Calculated properties

crystal	symmetry	case	method	remark	result	experiment
Ga5Al3As4Sb4	No. 8	Va_As× center (site 2 of 4), relative to the pure elements, supercell of 32 atoms	LDA	doubtful: it includes the strain energy of another functional's geometry	defect formation enthalpy ΔH_f 3.16 eV	-
wurtz-stannite Cu2HgSiS4	-	C_S center (site 1 of 3), 1 of 16 replaced	r2SCAN+rVV10+SOC	doubtful: it includes the strain energy of another functional's geometry	substitution energy E_sub 3.77 eV	-
InCoF6	No. 148	In_i× center, supercell of 32 atoms	r2SCAN	doubtful: the cells may differ in a second way, such as a distortion that only some of them made, so their differences needn't come from the stated change	N(E) within ~0.4 eV of E_F 0.180 states/eV per atom	-
CeRh2B2C	I4/mmm	(100) surface, 3.8 Å film	r2SCAN	-	average nearest-neighbor distance ⟨d_NN⟩ 1.856 Å; slab thickness d between the centres of the outermost atoms 1.916 Å; smallest interatomic separation 1.492 Å	-
hexagonal tungsten carbide	No. 187	-	r2SCAN	-	V/N 10.4 Å3/atom	volume = 10.32 Å³/atom (diffraction)
KTlSe2	No. 140	Va_K× center, supercell of 32 atoms	r2SCAN	-	average outward displacement of the defect's nearest neighbors -0.044 Å; max. displacement of host atoms 0.402 Å	-
TaPd7	C2/m	Ag substituting for Pd (next to 8 Pd and 4 Ta), 1 in 28	r2SCAN+D3(BJ)-ATM+SOC	-	N(E) within ~0.4 eV of E_F 0.497 states/eV per atom	-
KCO2H(100) surface	No. 63	8.8 Å thin film	r2SCAN	-	CBM depth below vacuum 2.29 eV	-
Mg3Zr4	No. 139	-	r2SCAN	-	N(E) within ~0.4 eV of E_F 0.718 states/eV per atom	-
Al5N4As	No. 8	Va_Al× center (next to 4 N), supercell of 30 atoms	r2SCAN	-	N(E) within ~0.4 eV of E_F 0.173 states/eV per atom	-
Hf2WTiO8	C2	neutral O vacancy (next to 1 Hf, 1 Ti and 1 W), 36-atom cell	HSE06	-	N(E) within ~0.4 eV of E_F 0.062 states/eV per atom; DOS spin polarization near E_F 96.21 %; total spin moment m_s of the cell 6 Bohr magnetons; maximum local spin moment 1.010 Bohr magnetons	-
IrCuO3	No. 12	-	r2SCAN	-	V/N 11.3 Å3/atom	-
Sc3Cu2Zn	No. 123	Hg_Zn center, 1 of 4 replaced	vdW-DF-cx	-	N(E) within ~0.4 eV of E_F 0.828 states/eV per atom	-
MgCdHg3Te5(010) surface	No. 44	9.2 Å thin film	r2SCAN	-	E_surf 0.21 J/m^2	-
HfTiNbTe6	No. 8	-	r2SCAN+D3(BJ)	-	formation energy per atom -0.74 eV/atom	-
Ag4SSe	P4mm	Co substituting for Ag, 1 in 16	r2SCAN	-	unit-cell edge length a 5.802 Å; unit-cell parameter c 4.115 Å; avg. dopant–NN distance (6 neighbors) 2.634 Å; volume change per atom -2.038 %	-
Ga5N2P3	Imm2	-	MACE-MPA-0 (machine-learned potential)	-	arithmetic mean of the Voigt and Reuss shear moduli 42.45 GPa; Hill-averaged Young's modulus 108.1 GPa; Poisson's ratio (Voigt–Reuss–Hill average) 0.274; Vickers hardness (empirical model) 6.410 GPa; longitudinal wave velocity of the polycrystalline aggregate 5.419 km/s; shear sound speed (polycrystalline) 3.026 km/s	-
CsCrP2S7	No. 5	Cl_S center (site 1 of 4), 1 of 28 replaced	PBEsol	-	total spin moment m_s of the cell 11 Bohr magnetons; maximum local spin moment 2.659 Bohr magnetons	-
MnBiS2Br	No. 12	In_Mn center (next to 4 Br and 2 S), 1 of 6 replaced	PBEsol	not the ground state	total spin moment m_s of the cell 24 Bohr magnetons; maximum local spin moment 4.325 Bohr magnetons	-
RuCoNi2	P-6m2	-	MACE-MPA-0 (machine-learned potential)	-	bulk modulus B 222 GPa	-
Co5Te6	No. 148	-	HSE06	-	N(E) within ~0.4 eV of E_F 0.399 states/eV per atom	-
KAgRuCl6	No. 149	Se_Cl center, Se doping level: 16.7%	LAK	-	total spin moment m_s of the cell 1 Bohr magnetons; maximum local spin moment 0.873 Bohr magnetons	-
Hf2Zr2SnS10	No. 12	2D slab, 1L	HISS	-	calculated E_gap 2.25 eV	-
ruthenium dioxide (RuO2)	No. 12	-	MACE-MPA-0 (machine-learned potential)	-	formation energy per atom -1.10 eV/atom	RuO2 (P42/mnm): formation enthalpy = -72.8 kcal/mol (298 K)
HfVO4(100) surface	No. 47	7.7 Å thin film	HSE06	-	maximum local spin moment 0.928 Bohr magnetons	-
LaIr2B2C	I4/mmm	(100) surface, 7.7 Å film	HSE06	-	N(E) within ~0.2 eV of E_F 0.254 states/eV per atom	-
Nb2CuCS2(11-20) surface	No. 156	8.3 Å thin film	r2SCAN	-	N(E) within ~0.2 eV of E_F 0.362 states/eV per atom	-
TiMo2Se2Te4	P3m1	neutral Te vacancy (site 1 of 4), 36-atom cell	r2SCAN+rVV10	doubtful: the moment doesn't fit the electron count, so bands are partly filled on this k-mesh	calculated gap between the highest occupied and lowest unoccupied levels 0.000 eV	-
Na2YInI6	No. 146	Hg_Na center (site 2 of 2), 1 of 6 replaced	HSE06	-	calculated widest DOS gap near the Fermi level E_F 1.916 eV; calculated gap between the highest occupied and lowest unoccupied levels 0.727 eV; total spin moment m_s of the cell 1 Bohr magnetons; maximum local spin moment 0.445 Bohr magnetons	-
Nb2WMo(110) surface	No. 225	6.8 Å thin film	r2SCAN	-	average nearest-neighbor distance ⟨d_NN⟩ 2.756 Å; slab thickness d between the centres of the outermost atoms 4.517 Å; smallest interatomic separation 2.736 Å	-
Sc5Co4Pd	No. 123	-	PBEsol	-	bulk modulus B 130 GPa	-
Mg4Zn4S3O2SeTe2	No. 25	-	PBEsol	-	N(E) within ~0.4 eV of E_F 0.086 states/eV per atom	-